Simulation summary

At the optB86b-vdW level, Ba6BiB3S12 in P2_1/c shows a calculated smallest valence-to-conduction band separation at the same k-point of 2.47 eV.
According to HSE06+D3, chalcopyrite AgGaSe2 has a calculated smallest valence-to-conduction band separation at the same k-point of 1.52 eV. As measured, it has a band gap of 1.8 eV.
According to r2SCANh, tin fluoride (SnF4) in I4/mmm has a calculated smallest valence-to-conduction band separation at the same k-point of 5.60 eV.
According to r2SCAN0, cubic Mg2Ge (based on the r2SCAN crystal structure) has a calculated smallest valence-to-conduction band separation at the same k-point of 2.63 eV. Experiment gives Mg2Ge (Fm-3m) a smallest direct gap of 1.64 eV.
At the PBE0 level, GdCd4O(BO3)3 in Cm shows a calculated smallest valence-to-conduction band separation at the same k-point of 4.49 eV.
At the r2SCAN level, orthorhombic BaI2 in Pnma shows a calculated smallest valence-to-conduction band separation at the same k-point of 3.85 eV.
At the HSE06 level, Mg2Pb in Fm-3m (on the r2SCAN structure) shows a calculated smallest valence-to-conduction band separation at the same k-point of 0.65 eV.
According to r2SCANh, hardystonite (Ca2ZnSi2O7) has a calculated smallest valence-to-conduction band separation at the same k-point of 5.98 eV.
According to DD-r2SCANH with spin-orbit coupling, In6S7 in P21/m (on the r2SCAN structure) has a calculated smallest valence-to-conduction band separation at the same k-point of 0.95 eV. Experiment gives In6S7 (P21/m) a band gap of 0.64 eV (single crystal, electrical conductivity and Hall coefficient against temperature).
At the evGW0 level, SrHI3O9 in P2_1/c (based on the r2SCAN crystal structure) shows a calculated smallest valence-to-conduction band separation at the same k-point of 5.61 eV.
According to DD-r2SCANH with spin-orbit coupling, AgPd(IO3)3 in P-1 (on the r2SCAN structure) has a calculated smallest valence-to-conduction band separation at the same k-point of 4.01 eV.
At the G0W0 from HSE06 level, zero-dimensional perovskite Cs4PbBr6 in R-3c (on the r2SCAN+rVV10 structure) shows a calculated smallest valence-to-conduction band separation at the same k-point of 6.38 eV. As measured, it has an optical gap of 3.6 eV (powder, 295 K, diffuse reflectance).
At the r2SCAN+D3 level, omeiite (OsAs2) in Pnnm shows a calculated smallest valence-to-conduction band separation at the same k-point of 1.08 eV.
According to PBE+U, scheelite-type SrWO4 has a calculated smallest valence-to-conduction band separation at the same k-point of 4.56 eV.
At the AM05 level, Tl6SeI4 in P4/mnc shows a calculated smallest valence-to-conduction band separation at the same k-point of 1.59 eV. In experiments on Tl6SeI4 (P4/mnc), the band gap is 1.86 eV (tetragonal, direct).
At the G0W0 from r2SCAN level, franklinite (ZnFe2O4) (r2SCAN+U relaxed structure) shows a calculated smallest valence-to-conduction band separation at the same k-point of 2.38 eV. When ZnFe2O4 (Fd-3m) is measured, the smallest direct gap is 2.33 eV (spinel, ceramic, optical, partially inverted spinel, diffuse reflectance).
According to HSE06+D3, BaCuTeF in P4/nmm has a calculated smallest valence-to-conduction band separation at the same k-point of 1.88 eV. In the lab, BaCuTeF (P4/nmm) shows a band gap of 2.3 eV.
At the revPBE level, β-GeS2 (remark: it relaxed far from the starting structure) shows a calculated smallest valence-to-conduction band separation at the same k-point of 2.27 eV.
According to B3LYP, orthorhombic Al2W3O12 has a calculated smallest valence-to-conduction band separation at the same k-point of 6.40 eV.
According to vdW-DF2, terbium indium oxide (TbInO3) in P6_3cm (remark: 4f levels left out) has a calculated smallest valence-to-conduction band separation at the same k-point of 1.92 eV.
According to an optimally tuned hybrid with spin-orbit coupling, gallium tin selenide (Ga4SnSe7) in Pc (structure from r2SCAN with the rVV10 vdW correction) has a calculated smallest valence-to-conduction band separation at the same k-point of 3.07 eV. Experimentally, it has a band gap of 2.55 eV.
At the vdW-DF3-opt2 level, zinc-blende CdS in F-43m shows a calculated smallest valence-to-conduction band separation at the same k-point of 0.93 eV. When CdS (F-43m) is measured, the band gap is 2.42 eV (sphalerite, 298 K).
At the r2SCAN+D4 level, sodium telluride (Na2Te) in Fm-3m shows a calculated smallest valence-to-conduction band separation at the same k-point of 2.69 eV.
According to G0W0 from r2SCAN, KAg2PS4 in I-42m (based on the r2SCAN crystal structure) has a calculated smallest valence-to-conduction band separation at the same k-point of 3.21 eV.